When unstrained FeAl (Pm-3m) is measured, the ordered moment is 0 μB (for Fe). With MS0, we obtain for cubic intermetallic FeAl (space group #221) (under uniaxial strain of +1% in the [110] direction) (remark: doubtful: the cells may be in different spin or electronic states, so their differences needn't come from the stated change) a density of states within about 0.2 eV of the Fermi energy of 0.475 states/eV per atom, a mean magnitude of the group velocity on the Fermi surface of 3.956 10⁵ m/s, a DOS spin polarization near EF of -63.55 %, a maximum local spin moment of 0.753 Bohr magnetons, an E_strain of -48.73 meV/atom and an applied uniaxial stress (σ > 0 for tension) of -7.973 GPa.
Calculations on monoclinic C₁₀H₂₄P₂O₄ (space group #12) with HLE16 (remark: doubtful) yield a hole eff. mass (directional harmonic avg.) of 3.258 m₀.
Calculations on trigonal Sn₆Pb₅Si₅ (tin lead silicide) (space group #156) (fixed Sn₆Ge₅Si₅ cell) with GGA-PBEsol yield a calculated electronic band gap of 0.00 eV.
Calculations on monoclinic ZrTiSe₄ (zirconium titanium selenide) (space group #10) (uniaxially strained by -3% along [010], zero transverse strain) with r2SCAN+D3(BJ) yield a mean nearest-neighbour distance of 2.577 angstrom, a min. Se–1NN distance of 2.553 angstrom and a maximum first-shell bond length around selenium of 2.668 angstrom.